Simulation summary

crystal; space group; case; functional; volume per atom [Å³/atom]; lab value
monoclinic Sb2O3; P21; non-spin-polarized; r²SCAN+rVV10; 16.9; Sb2O3 (Fd-3m): volume 17.34 Å³/atom (diffraction)
LuY2Pt2; P4/mbm; -; r2SCAN; 23.2; -